DFT results

Calculations on orthorhombic TaO2I (space group Cmcm) with r2SCAN+rVV10 yield a mass per unit volume of 7.41 g/cm3 and a crystal binding energy relative to isolated atoms of 6.25 eV/atom.

With HSE06, we obtain for orthorhombic BaMgSiS4 (space group Ama2) a calculated smallest direct band-gap energy E_g,dir of 4.36 eV.

Calculations on tetragonal VMoBr6 (space group P4_2/m) with r2SCAN+U+rVV10 yield a largest site-resolved magnetic moment of 2.27 Bohr magnetons, a magnetization of 0.00 T and a min(E_non-FM) − E_FM of -41 meV per magnetic atom.

With HSE06, we obtain for orthorhombic Hf2N2Te (space group Fmm2) a calculated smallest direct band-gap energy E_g,dir of 1.99 eV.

Calculations on monoclinic KLa5Bi2Se6 (space group C2) with r2SCAN yield a magnetic moment of 0.0 μB per atom.

With a Pourbaix diagram (r2SCAN, with tabulated energies of ions and oxides), we obtain for NaOH (space group Cmcm) (pH: 7) a ΔG_pbx (pH 7, 1.23 V) of 0.40 eV/atom, a mole fraction of constituent elements other than O and H leached or evolved as gas at 1.23 V, pH 7 of 100 % and a PBR based on oxygen-containing solid products (pH 7, 1.23 V) of 0.0.

With r2SCAN+rVV10, we obtain for orthorhombic Ca5SiSb2 (space group Pnma) an atomic volume of 30 Å³/atom.

With HSE06, we obtain for tetragonal ZnAl2Te4 (space group I-42m) a calculated smallest direct band-gap energy E_g,dir of 2.25 eV.

Calculations on trigonal KLi2AcBi2 (space group P-3m1) with r2SCAN yield an atomic volume of 32 Å³/atom.

Calculations on tetragonal LuBi2O4I (space group P4/mmm) with r2SCAN yield an atomic volume of 18 Å³/atom. In the lab, it shows a volume of 17.89 Å³/atom (diffraction).

Calculations on trigonal EuAl2Si2 (space group P-3m1) with r2SCAN yield a ΔE_f of -0.4 eV/atom.

Calculations on rhombohedral Ca2ScAsO6 (space group R-3) with HSE06 yield a magnetic moment of 0.0 μB per atom.

Calculations on monoclinic Mg2Ta7H11 (space group C2/m) with r2SCAN yield a magnetic moment of 0.0 μB per atom.

With PBE, we obtain for Co3MnO6 (space group R3) an atomic volume of 9 Å³/atom.

With PBE, we obtain for Ta3B7 (space group C2/m) a ΔE_f of -0.7 eV/atom.

Calculations on beta-SnSe with r2SCAN yield a mass per unit volume of 6.00 g/cm3, an energy relative to competing phases of 25 meV/atom and a crystal binding energy relative to isolated atoms of 3.32 eV/atom. Measurements on SnSe (Pnma) find a cohesive energy of 619 kJ/mol, or 3.21 eV per atom (heats of formation). Measurements on SnSe (orthorhombic, Pnma) find a density of 6.179 g/cm³ (300 K).

With r2SCAN, we obtain for hexagonal Pt2TlBi (space group P-6m2) a mass per unit volume of 14.96 g/cm3, an energy relative to competing phases of 2 meV/atom and a DOS at the Fermi level of 0.39 per eV per atom.

Calculations on tetragonal Hf2ZrAu (space group P4_2/mmc) with r2SCAN yield a ΔE_f of -0.3 eV/atom.

Calculations on cubic Be(CN)2 (space group P-43m) with r2SCAN yield an atomic volume of 15 Å³/atom.

Calculations on tetragonal YOs4B4 (space group P4_2/n) (no spin) with PBE yield a ΔE_f of -0.4 eV/atom.

Calculations on cubic NaAcTe2 (space group Fm-3m) with r2SCAN+rVV10 yield a ΔE_f of -1.5 eV/atom.

With r2SCAN+rVV10, we obtain for La6Sn3I2Cl4 (space group P-3m1) a calculated band gap E_g of 0.5 eV.

Calculations on tetragonal CoTaO4 (space group I4_1md) with r2SCAN+U yield a bulk modulus of 226 GPa.

With r2SCAN, we obtain for MnPdGa4 (space group P4/nbm) a largest site-resolved magnetic moment of 3.70 Bohr magnetons, a magnetization of 0.00 T, an unsigned degree of spin polarisation at E_F of 0.0 % and a min(E_non-FM) − E_FM of -33 meV per magnetic atom.

With r2SCAN+U, we obtain for monoclinic Li5Ni8Al5O18 (space group Pm) a magnetic moment of 0.0 μB per atom.

Calculations on CoNi5Cu (space group Cm) with r2SCAN yield a magnetic moment of 0.8 μB per atom.

Calculations on tetragonal U2CoNiSn2 (space group P-4m2) with PBE yield an atomic volume of 21 Å³/atom.

Calculations on cubic K3BF6 (space group Fm-3m) with r2SCAN0 yield a calculated smallest direct band-gap energy E_g,dir of 10.18 eV, a mass per unit volume of 2.98 g/cm3 and an energy relative to competing phases of 325 meV/atom.

Calculations on trigonal K2PdF6 (space group P-3m1) with r2SCAN yield a bulk modulus of 33 GPa.

Calculations on laurionite-type Pb(OH)I with HSE06 yield a calculated band gap E_g of 3.7 eV.

Calculations on orthorhombic SiO2 (space group Ama2) with PBE yield a magnetic moment of 0.0 μB per atom.

With r2SCAN, we obtain for tetragonal Li2MoO4 (space group I-42m) an atomic volume of 13 Å³/atom. When Li2MoO4 (R-3) is measured, the volume is 13.49 Å³/atom (150 K, diffraction).